GaIn4As3Sb2 in R3m, +1% (11-20) biaxial strain | optB88-vdW | volume 32.0 A^3/atom
SrInGe in C2/m | GGA-PBEsol | volume 26.1 A^3/atom
Sn2O3 (tin oxide) in P2_1/c | MACE-MPA-0 (machine-learned potential) | volume 14.6 A^3/atom
TaMo2Si6 (tantalum molybdenum silicide) in C222 | GGA-PBEsol | volume 13.6 A^3/atom
ZrHf2SeS5 in Cm | GGA-PBEsol | volume 22.4 A^3/atom
WAlN2 (tungsten aluminum nitride) in P3m1 | HISS+SOC | volume 10.9 A^3/atom
Ga2S2Se in I4_1md | r²SCAN | volume 25.0 A^3/atom
VGeO4 in I-4, under uniaxial strain of -3% in the [001] direction | r²SCAN | volume 17.7 A^3/atom
intermetallic La3Cd2 in I4/mmm | HSE | volume 32.3 A^3/atom
Zn3MgSe2Te2 in P3m1, at 2 gigapascals | r²SCAN | volume 25.8 A^3/atom
PdNiP (palladium nickel phosphide) in P-62m | r2SCAN+rVV10 | volume 12.3 A^3/atom
In4SSe in C2/m | r²SCAN | volume 26.5 A^3/atom
intermetallic Au2CuAl in P4/mmm | GGA-PBEsol | volume 15.0 A^3/atom
CaInN in P4/nmm | TM | volume 18.0 A^3/atom
YSc2GaN4 (yttrium scandium gallium nitride) in Cmmm, -0.8% (001) biaxial strain | PET-OMat-S (machine-learned potential) | volume 11.8 A^3/atom
Zn3Se2Te in Pmm2 | LDA | volume 23.6 A^3/atom
ZrSn2O6 (zirconium tin oxide) in P-31m | GGA-PBEsol | volume 12.2 A^3/atom
AlBN2 in Pm, +0.75% biaxial strain in the (100) plane | rev-vdW-DF2 | volume 9.7 A^3/atom
intermetallic Mg3Ca in P6_3/mmc | r2SCAN+SOC | volume 26.9 A^3/atom
intermetallic Lu2PdAg in P4/mmm | HSE | volume 21.6 A^3/atom
Al3InN3As in Pm, at 8 gigapascals | HSE | volume 13.3 A^3/atom
Ta3N2S in P6_3/mmc | r²SCAN | volume 12.2 A^3/atom
CaPb2SnTe4 (calcium lead tin telluride) in P2/m, under uniaxial strain of +1.2% in the [001] direction | r²SCAN | volume 34.0 A^3/atom
BaAu2Sb2 (barium gold antimonide) in P2_1/m | TM | volume 25.8 A^3/atom
MoTiGeC3 in P3m1, -1.6% (0001) biaxial strain | r²SCAN | volume 12.4 A^3/atom
intermetallic Nb6RhPt in Pm-3 | SG4 | volume 16.7 A^3/atom
TiS3 in Cmcm, -0.75% biaxial strain in the (010) plane | GFN1-xTB (tight binding) (remark: doubtful: it relaxed to a cell whose proportions differ from the given one's by over 8%) | volume 16.0 A^3/atom [measured: unstrained TiS3 (P21/m): volume 18.12 Å³/atom (293 K, diffraction)]
intermetallic Sc3Co2Pd in P4/mmm | r²SCAN | volume 16.3 A^3/atom
FeTe in P63/mmc | r²SCAN | volume 20.0 A^3/atom [measured: volume 17.67 Å³/atom (diffraction)]
Mg2SiO4 in Cmc2_1, at 20 gigapascals | r²SCAN | volume 8.0 A^3/atom [measured: Mg2SiO4 (Pnma) at ambient pressure: volume 10.34 Å³/atom (296 K, diffraction)]
Ba2RuRhSi2 (barium ruthenium rhodium silicide) in P-4m2 | r²SCAN (remark: doubtful: it relaxed to a cell whose proportions differ from the given one's by over 8%) | volume 28.9 A^3/atom
InGaAl4P6 in P3m1, -2% biaxial strain in the (0001) plane | GGA-PBEsol | volume 20.6 A^3/atom